{"compound": "AlLa2Si", "space_group": "Amm2, no. 38", "method": "r2SCAN+SOC", "volume [Å³ per atom]": 27.6}
{"compound": "Zr6N5O", "space_group": "C2/m, no. 12", "method": "MACE-MPA-0 (machine-learned potential)", "volume [Å³ per atom]": 12.4}
{"compound": "ordered Al0.5In0.5N", "space_group": "Cmmm, no. 65", "method": "HSE06 hybrid DFT", "volume [Å³ per atom]": 13.3}
{"compound": "RhTi2", "space_group": "Cmcm, no. 63", "method": "r2SCAN meta-GGA", "volume [Å³ per atom]": 15.2}
{"compound": "RbSeO4F", "space_group": "P-1, no. 2", "method": "SevenNet-l3i5 (machine-learned potential)", "volume [Å³ per atom]": 18.8}
{"compound": "PbIn2HgICl3", "space_group": "Cm, no. 8", "method": "PET-OMat-S+D3(BJ) (machine-learned potential)", "volume [Å³ per atom]": 31.1}
{"compound": "PbInLa6Ge", "space_group": "P-6, no. 174", "method": "r2SCAN meta-GGA", "volume [Å³ per atom]": 32.8}
{"compound": "SnCdCu2S4", "space_group": "C2, no. 5", "method": "r2SCAN meta-GGA", "volume [Å³ per atom]": 21.2}
{"compound": "Hf2Zr2Zn2In5", "space_group": "Pm", "method": "r2SCAN meta-GGA", "volume [Å³ per atom]": 20.6}
{"compound": "Cu2IrMg4", "space_group": "R-3m, no. 166", "method": "r2SCAN meta-GGA", "volume [Å³ per atom]": 16.8}
{"compound": "Ti3N", "space_group": "R-3c, no. 167", "method": "r2SCAN meta-GGA", "volume [Å³ per atom]": 13.8}
{"compound": "Al2ZnO4 spinel", "space_group": "Fd-3m, no. 227", "method": "GGA-PBEsol", "volume [Å³ per atom]": 9.5, "experimental value": "volume = 9.44 Å³/atom (diffraction)"}